First-principles data

PBE+D3(BJ) predicts that hexagonal Mn1 S2 Se2 V1 in P-6m2 (remark: not the ground state) has a theoretical band gap of 0.00 eV. revTPSS predicts that monoclinic ordered Ba0.5Sr0.5TiO3 in Pm (uniaxially strained by +1.5% along [100]) (remark: doubtful) has a hole mass (harmonic mean over directions) of 1.196 m_e. HSE06 predicts that RbF in Fm-3m (+2% uniaxial strain along [110], other dimensions held) has a theoretical band gap of 7.94 eV. As measured, unstrained RbF (rock salt, Fm-3m) has a band gap of 10.3 eV (mostly low-temperature values). rigid-ion Morse (force field) predicts that trigonal Ca1 Li2 O4 Si1 in P3121 (uniaxially strained by +2.4% along [0001]) has a volume of 11.2 Å³/atom. Experiment gives unstrained Ca1 Li2 O4 Si1 (I-42m) a volume of 10.33 Å³/atom (diffraction). PBEsol predicts that wurtzite InSb in P63mc (initialized in the wurtzite phase) has an energy relative to the rocksalt structure of -72.02 meV/atom. PBE predicts that tetragonal ordered Zr0.5Ti0.5O2 in I-4m2 ((001)-plane biaxial strain: +4.5%) has a strain normal to the (001) plane of -4.976 %. CHGNet 0.3.0 (machine-learned potential) predicts that orthorhombic Nb2 O5 in Pmmn (uniaxially strained by -1% along [001]) has an energy relative to the unstrained cell of 0.683 meV/atom and a uniaxial stress, positive in tension of -1.913 GPa. PBEsol gives tetragonal Ge2 Hf1 O8 Sn1 in I-4 (uniaxially strained by +1.6% along [001]) (remark: doubtful) a hole mass (harmonic mean over directions) of 1.134 m_e. PBE predicts that tetragonal Cu1 Gd2 O4 in I4/mmm (uniaxially strained by -0.5% along [001]) has a lattice constant a of 3.915 Å, a lattice constant c of 11.91 Å, a density of 8.040 g/cm³, a mean distance to the nearest neighbour of 2.146 Å, a shortest distance from Cu to its first shell of neighbours of 1.957 Å and a longest distance from Cu to its first shell of neighbours of 1.957 Å. Measurements on unstrained Cu1 Gd2 O4 (I4/mmm) find a = 3.892, c = 11.878 Å (diffraction). RPBE gives trigonal Mo1 Se4 Sn1 in P-3m1 (remark: doubtful: it includes the strain energy of another functional's geometry) a formation energy of -0.16 eV/atom. MACE-MPA-0+D3(BJ) (machine-learned potential) predicts that monoclinic ordered Mg0.375Cd0.125Zn0.5O in Pm ((001)-plane biaxial strain: +3%) has a volume of 12.8 Å³/atom. PBE predicts that Au2Ni3Sn2 in C2/m (+1.5% uniaxial strain along [001], other dimensions held) has a density of states within about 0.2 eV of the Fermi level of 0.667 states/eV per atom, an energy relative to the unstrained cell of 1.656 meV/atom and a uniaxial stress, positive in tension of 2.284 GPa. optB86b-vdW predicts that rhombohedral Br1 N1 Na1 Ti1 in R3m ((0001)-plane biaxial strain: +3%) has a mean Fermi velocity of 1.476 10⁵ m/s, a largest spin moment on one atom of 0.822 μB, an energy relative to the unstrained cell of 18.35 meV/atom and a mean in-plane stress, positive in tension of 5.913 GPa. PBE predicts that rhombohedral Ag1 Al1 S1 Se1 in R3m (remark: without LO-TO splitting) has a highest zone-center phonon frequency of 508 cm-1. PBE predicts that rhombohedral ordered Cd0.5Hg0.5Se0.5Te0.5 in R3m (P = 1 GPa) has a change in volume of -2.420 %. PBEsol predicts that monoclinic Al1 Ga2 P3 in Cm has an energy relative to the Imm2 order of -0.217 meV/atom. PET-OMAD-S+D3(BJ) (machine-learned potential) predicts that Hf2Si3C5 in P3m1 has a bulk modulus of 182 GPa. PBEsol gives tetragonal Ba1 O6 Pb1 Sn2 in P4/mmm (uniaxially strained by +1% along [100]) an energy relative to the unstrained cell of 0.893 meV/atom and a uniaxial stress, positive in tension of 2.255 GPa. PET-OMat-S (machine-learned potential) gives Al in Fm-3m a bulk modulus of 76 GPa. Measurements on it find a bulk modulus of 75.2 GPa (isothermal). PBE+D3(BJ) predicts that trigonal S1 Se3 Ti1 W1 in P3m1 ((0001)-plane biaxial strain: +1%) has a volume of 20.1 Å³/atom. MACE-MPA-0 (machine-learned potential) gives orthorhombic Ga2 La1 Ni1 in Cmmm ((001)-plane biaxial strain: +1.5%) a volume of 20.5 Å³/atom. PBE gives monoclinic ordered MgSn0.5Ge0.5N2 in Pc ((001)-plane biaxial strain: +1%) a hole mass (harmonic mean over directions) of 0.480 m_e. optB88-vdW predicts that cubic perovskite BaTiO3 has a Poisson's ratio (Hill average) of 0.231, a longitudinal speed of sound in a polycrystal of 7.303 km/s, a transverse speed of sound in a polycrystal of 4.322 km/s and an elastic Debye temperature of 606.3 K. When BaTiO3 (P4mm) is measured, the Poisson's ratio is 0.3 (ceramic, approximate value), the longitudinal speed of sound is 5.65 km/s (density 5.5 g/cm3) and the transverse speed of sound is 3160 m/s (298 K, poled ceramic, constant D). WC gives L21 VNi2Sn a density of states within about 0.2 eV of the Fermi level of 1.177 states/eV per atom, a mean Fermi velocity of 1.993 10⁵ m/s, a spin polarisation near the Fermi level of 51.07 % and a largest spin moment on one atom of 0.588 μB. LDA+U gives cubic O4 Si1 Ti1 in F-43m a Poisson's ratio (Hill average) of 0.404, a longitudinal speed of sound in a polycrystal of 8.803 km/s, a transverse speed of sound in a polycrystal of 3.533 km/s and an elastic Debye temperature of 434.8 K. SevenNet-0 (machine-learned potential) gives tetragonal Hf1 Si2 Ti2 in I4/mmm a volume of 16.6 Å³/atom. PBEsol predicts that tetragonal ordered Sc0.8Al0.2N in I4/mmm has a lattice constant a of 3.127 Å, a lattice constant c of 21.91 Å, a density of 4.292 g/cm³ and a mean distance to the nearest neighbour of 2.136 Å. r2SCAN gives hexagonal Be1 P2 S1 Sc2 in P-6m2 (P = 6 GPa) a theoretical band gap of 0.37 eV. PET-OMAD-S (machine-learned potential) predicts that cubic Cl3 Cs1 Tl1 in Fm-3m (uniaxially strained by -2% along [111]) has a volume of 33.5 Å³/atom. PBEsol gives Hf5CN4 in R-3m (+3% biaxial strain in the (0001) plane) a lattice constant a of 3.293 Å, a lattice constant c of 38.18 Å, a density of 13.35 g/cm³, a mean distance to the nearest neighbour of 2.277 Å, a shortest distance from N to its first shell of neighbours of 2.270 Å and a longest distance from N to its first shell of neighbours of 2.326 Å. AM05 predicts that CsCl-type MgPd in Pm-3m (uniaxially strained by +3% along [001]) has a volume of 15.7 Å³/atom. Measurements on unstrained MgPd (Pm-3m) find a volume of 15.78 Å³/atom (diffraction). r2SCAN gives Zn2SSe in P3m1 (+1% biaxial strain in the (0001) plane, other dimensions held) a hole mass (harmonic mean over directions) of 0.376 m_e, an energy relative to the unstrained cell of 2.179 meV/atom and a mean in-plane stress, positive in tension of 1.616 GPa.